At the PBEsol level, tetragonal USbBi [P4/nmm, tetragonal] ((100) in-plane biaxial strain of +1.2%) shows a c lattice constant of 8.749 Å, a D_calc of 11.47 g/cm3, an average nearest-neighbor distance ⟨d_NN⟩ of 3.083 Å, a minimum first-shell coordination distance d_min of Bi of 3.069 Å, a first-shell Bi bond distance (max.) of 3.807 Å and an out-of-plane strain normal to (100) of -1.391 %.
According to HSE06, AgCdHgBSe4 [I-4] (+1% uniaxial strain along [100]) has a c lattice constant of 11.47 Å, a D_calc of 6.452 g/cm3, an average nearest-neighbor distance ⟨d_NN⟩ of 2.299 Å, a minimum first-shell coordination distance d_min of Cd of 2.655 Å, a first-shell Cd bond distance (max.) of 2.655 Å and a mean lateral strain ε_lat of -0.382 %.
At the r2SCAN+D3(BJ) level, trigonal NbVI₆ [P3̄1m, trigonal] (+1.5% uniaxial deformation along [112̄0]) shows a c lattice constant of 6.511 Å, a D_calc of 5.158 g/cm3, an average nearest-neighbor distance ⟨d_NN⟩ of 2.801 Å, a minimum first-shell coordination distance d_min of Nb of 2.799 Å, a first-shell Nb bond distance (max.) of 2.802 Å and a mean lateral strain ε_lat of -0.211 %.
At the r2SCAN level, scheelite-type LuVO4 [I41/a] (-2.4% biaxial strain in the (110) plane) shows a c lattice constant of 10.74 Å, a D_calc of 7.221 g/cm3, an average nearest-neighbor distance ⟨d_NN⟩ of 1.817 Å, a minimum first-shell coordination distance d_min of V of 1.714 Å, a first-shell V bond distance (max.) of 1.742 Å and an out-of-plane strain normal to (110) of 2.467 %. In experiments on LuVO4 (zircon-type, I41/amd), the density is 6.266 g/cm³ (single crystal, 296 K, X-ray density, single-crystal X-ray diffraction).
According to r2SCAN, tetragonal La₂NiGa₁₀ [I4/mmm, tetragonal] ((100) in-plane biaxial strain of +3%) has a c lattice constant of 26.86 Å, a D_calc of 6.761 g/cm3, an average nearest-neighbor distance ⟨d_NN⟩ of 2.628 Å, a minimum first-shell coordination distance d_min of Ni of 2.481 Å, a first-shell Ni bond distance (max.) of 2.568 Å and an out-of-plane strain normal to (100) of -2.508 %. In experiments on unstrained La2NiGa10 (Ce2NiGa10 type, I4/mmm), a = 4.292, c = 26.41 Å.
According to PBEsol, rhombohedral PuO [R3̄m, rhombohedral] (+2.4% uniaxial deformation along [11̄00]) has a c lattice constant of 8.471 Å, a D_calc of 15.19 g/cm3, an average nearest-neighbor distance ⟨d_NN⟩ of 2.418 Å, a minimum first-shell coordination distance d_min of O of 2.418 Å, a first-shell O bond distance (max.) of 2.433 Å and a mean lateral strain ε_lat of -0.702 %. In experiments on unstrained PuO (cubic, Fm-3m), the density is 14 g/cm³ (298 K).
According to r2SCAN, tetragonal Ni₁₂AlP₃ [P4/mmm, tetragonal] ((100) in-plane biaxial strain of +1.6%) has a c lattice constant of 14.11 Å, a D_calc of 8.059 g/cm3, an average nearest-neighbor distance ⟨d_NN⟩ of 2.408 Å, a minimum first-shell coordination distance d_min of Ni of 2.344 Å, a first-shell Ni bond distance (max.) of 2.573 Å and an out-of-plane strain normal to (100) of -1.766 %.
According to HSE06+D3, thiourea (CH₄N₂S) [Pnma, orthorhombic] (+2.4% uniaxial deformation along [001]) (remark: doubtful: the cell may not be fully relaxed) has a c lattice constant of 5.613 Å and a mean lateral strain ε_lat of -0.238 %. In experiments on CH4N2S (Pnma), a = 7.657, b = 8.588, c = 5.485 Å (diffraction, on the paper's own axes).
At the HSE06 level, rhombohedral Na₂LiAg₃C₆ [R32, rhombohedral] (remark: doubtful: two programs disagree under PBEsol) shows a c lattice constant of 15.93 Å and an average of the 2 shortest interatomic distances from the Ag site of 2.044 Å.
At the r2SCAN level, rhombohedral Sc₃InAlN₅ [R3m, rhombohedral] ((101̄0) in-plane biaxial strain of +0.75%) shows a c lattice constant of 38.65 Å, a D_calc of 5.144 g/cm3, an average nearest-neighbor distance ⟨d_NN⟩ of 2.204 Å, a minimum first-shell coordination distance d_min of In of 2.289 Å, a first-shell In bond distance (max.) of 2.308 Å and an out-of-plane strain normal to (101̄0) of -0.437 %.
At the r2SCAN level, tetragonal AgCuHgGeTe₄ [I4̄, tetragonal] (-0.8% uniaxial deformation along [110]) shows a c lattice constant of 12.23 Å, a D_calc of 6.540 g/cm3, an average nearest-neighbor distance ⟨d_NN⟩ of 2.632 Å, a minimum first-shell coordination distance d_min of Cu of 2.559 Å, a first-shell Cu bond distance (max.) of 2.559 Å and a mean lateral strain ε_lat of 0.279 %.
According to r2SCAN, CrCoPt6 [P4mm] (remark: doubtful) has a c lattice constant of 7.769 Å.
According to rev-vdW-DF2, tetragonal Au₂WS₄ [I4̄2m, tetragonal] (remark: doubtful) has a c lattice constant of 9.915 Å.
According to r2SCAN, tetragonal Li₂BaSiO₄ [I4̄2m, tetragonal] ((100) in-plane biaxial strain of +2%) has a c lattice constant of 7.169 Å, a D_calc of 4.012 g/cm3, an average nearest-neighbor distance ⟨d_NN⟩ of 1.875 Å, a minimum first-shell coordination distance d_min of Li of 2.062 Å, a first-shell Li bond distance (max.) of 2.164 Å and an out-of-plane strain normal to (100) of -1.784 %.
At the r2SCAN level, tetragonal CaZnBiSb [I4/mmm, tetragonal] ((100) in-plane biaxial strain of -1%) shows a c lattice constant of 21.78 Å, a D_calc of 6.807 g/cm3, an average nearest-neighbor distance ⟨d_NN⟩ of 2.997 Å, a minimum first-shell coordination distance d_min of Sb of 2.762 Å, a first-shell Sb bond distance (max.) of 2.787 Å and an out-of-plane strain normal to (100) of 0.743 %.
At the r2SCAN level, rhombohedral V₃Al₂C₂N₃ [R3m, rhombohedral] ((101̄0) in-plane biaxial strain of -1%) shows a c lattice constant of 35.59 Å, a D_calc of 5.292 g/cm3, an average nearest-neighbor distance ⟨d_NN⟩ of 2.019 Å, a minimum first-shell coordination distance d_min of C of 2.008 Å, a first-shell C bond distance (max.) of 2.068 Å and an out-of-plane strain normal to (101̄0) of 0.549 %.
At the HSE06+D3 level, rhombohedral GaS [R3̄m, rhombohedral] (-1.2% uniaxial deformation along [112̄0]) shows a c lattice constant of 23.62 Å, a D_calc of 3.885 g/cm3, an average nearest-neighbor distance ⟨d_NN⟩ of 2.321 Å, a minimum first-shell coordination distance d_min of S of 2.321 Å, a first-shell S bond distance (max.) of 2.329 Å and a mean lateral strain ε_lat of -0.173 %. Experiment gives unstrained GaS (3-layer polytype, R-3m) a = 3.605, c = 23.45 Å (powder X-ray diffraction). Experiment gives unstrained GaS (P63/mmc) a density of 3.86 g/cm³ (298 K).
According to r2SCAN, Pb4SnS4Te [I4mm] (+0.5% uniaxial strain along [100]) has a c lattice constant of 31.91 Å, a D_calc of 6.913 g/cm3, an average nearest-neighbor distance ⟨d_NN⟩ of 2.830 Å, a minimum first-shell coordination distance d_min of Te of 3.148 Å, a first-shell Te bond distance (max.) of 3.204 Å and a mean lateral strain ε_lat of -0.177 %.
According to r2SCAN, monoclinic Ga₂F₃ [C2/m, monoclinic] (remark: doubtful: two programs disagree under PBEsol) has a c lattice constant of 5.230 Å, a β angle of the conventional unit cell of 106.0 deg and an average of the 5 shortest interatomic distances from the Ga site of 2.262 Å.
According to r2SCAN+rVV10, rhombohedral graphite (C) [R3̄m, rhombohedral] (+1% uniaxial deformation along [112̄0]) has a c lattice constant of 10.03 Å, a D_calc of 2.262 g/cm3, an average nearest-neighbor distance ⟨d_NN⟩ of 1.419 Å, a minimum first-shell coordination distance d_min of C of 1.419 Å, a first-shell C bond distance (max.) of 1.428 Å and a mean lateral strain ε_lat of -0.039 %. Experiment gives unstrained C (hexagonal diamond (lonsdaleite, 2H), P63/mmc) a density of 3.52 g/cm³ (theoretical density from lattice constants). Experiment gives unstrained C (rhombohedral graphite, R-3m) a = 2.461, c = 10.072 Å.
According to r2SCAN, rhombohedral LaYScAlO₆ [R3, rhombohedral] (-1% uniaxial deformation along [112̄0]) has a c lattice constant of 13.66 Å, a D_calc of 5.315 g/cm3, an average nearest-neighbor distance ⟨d_NN⟩ of 2.017 Å, a minimum first-shell coordination distance d_min of La of 2.302 Å, a first-shell La bond distance (max.) of 2.316 Å and a mean lateral strain ε_lat of 0.301 %.
According to HSE06, trigonal Hg₃Be₅S₇Se [P3m1, trigonal] ((101̄0) in-plane biaxial strain of +1.6%) has a c lattice constant of 25.62 Å, a D_calc of 5.220 g/cm3, an average nearest-neighbor distance ⟨d_NN⟩ of 2.218 Å, a minimum first-shell coordination distance d_min of Hg of 2.478 Å, a first-shell Hg bond distance (max.) of 2.539 Å and an out-of-plane strain normal to (101̄0) of -1.256 %.
At the PBEsol level, hexagonal InAlS₃ [P6₃/mmc, hexagonal] ((101̄0) in-plane biaxial strain of -2%) shows a c lattice constant of 14.90 Å, a D_calc of 3.943 g/cm3, an average nearest-neighbor distance ⟨d_NN⟩ of 2.391 Å, a minimum first-shell coordination distance d_min of S of 2.269 Å, a first-shell S bond distance (max.) of 2.663 Å and an out-of-plane strain normal to (101̄0) of 2.230 %.
According to r2SCAN, hexagonal Mg₂WMoN₄ [P6̄m2, hexagonal] (remark: doubtful) has a c lattice constant of 10.54 Å.
According to HSE06, tetragonal MgLi₂SnS₄ [P4̄2m, tetragonal] (remark: doubtful: two programs disagree under PBEsol) has a c lattice constant of 5.720 Å.
At the r2SCAN level, rhombohedral Co₃Ga₂In₂ [R3̄m, rhombohedral] ((101̄0) in-plane biaxial strain of -1.5%) shows a c lattice constant of 19.36 Å, a D_calc of 8.902 g/cm3, an average nearest-neighbor distance ⟨d_NN⟩ of 2.418 Å, a minimum first-shell coordination distance d_min of In of 2.540 Å, a first-shell In bond distance (max.) of 3.239 Å and an out-of-plane strain normal to (101̄0) of 1.540 %.
At the r2SCAN+D3(BJ) level, orthorhombic C₁₂H₄N₄S₃ [Pna2₁, orthorhombic] (at a pressure of 1.5 GPa) (remark: doubtful: two programs disagree under rVV10) shows a c lattice constant of 8.192 Å. Experimentally, C12H4N4S3 (Pna21) has a = 7.227, b = 18.902, c = 8.36 Å (173 K, diffraction, on the paper's own axes).
At the HSE06 level, α-cristobalite GeO₂ [P4₁2₁2, tetragonal] (+2% uniaxial deformation along [100]) shows a c lattice constant of 7.189 Å, a D_calc of 3.649 g/cm3, an average nearest-neighbor distance ⟨d_NN⟩ of 1.735 Å, a minimum first-shell coordination distance d_min of Ge of 1.735 Å, a first-shell Ge bond distance (max.) of 1.739 Å and a mean lateral strain ε_lat of -0.180 %. Measurements on unstrained GeO2 (tetragonal, P42/mnm) find a density of 6.24 g/cm³. Measurements on unstrained GeO2 (α-cristobalite type, P41212) find a = 4.99, c = 7.06 Å.
According to r2SCAN+D3(BJ), rhombohedral Tl₂O [R3̄m, rhombohedral] (-0.75% uniaxial deformation along [112̄0]) has a c lattice constant of 38.44 Å, a D_calc of 10.30 g/cm3, an average nearest-neighbor distance ⟨d_NN⟩ of 2.527 Å, a minimum first-shell coordination distance d_min of Tl of 2.526 Å, a first-shell Tl bond distance (max.) of 2.541 Å and a mean lateral strain ε_lat of 0.240 %. When unstrained Tl2O (rhombohedral, R-3m) is measured, the density is 10.36 g/cm³. When unstrained Tl2O (trigonal, R-3m) is measured, a = 3.516, c = 37.67 Å.
According to r2SCAN+D3(BJ), orthorhombic CSe₂ [Cmce, orthorhombic] (at a pressure of 3 GPa) (remark: doubtful) has a c lattice constant of 8.639 Å.
At the r2SCAN level, Sc5Sb4Se [I4/m] (-0.75% uniaxial strain along [100]) shows a c lattice constant of 5.833 Å, a D_calc of 5.375 g/cm3, an average nearest-neighbor distance ⟨d_NN⟩ of 2.857 Å, a minimum first-shell coordination distance d_min of Sc of 2.816 Å, a first-shell Sc bond distance (max.) of 2.938 Å and a mean lateral strain ε_lat of 0.152 %.
At the r2SCAN level, tetragonal InGa₂ [I4/mmm, tetragonal] ((001) in-plane biaxial strain of +2%) (remark: doubtful: the k-mesh, or the interpolation on it, may be too coarse) shows a c lattice constant of 10.77 Å, a D_calc of 6.592 g/cm3, an average nearest-neighbor distance ⟨d_NN⟩ of 2.936 Å, a minimum first-shell coordination distance d_min of Ga of 2.837 Å, a first-shell Ga bond distance (max.) of 3.449 Å and an out-of-plane strain normal to (001) of -1.907 %.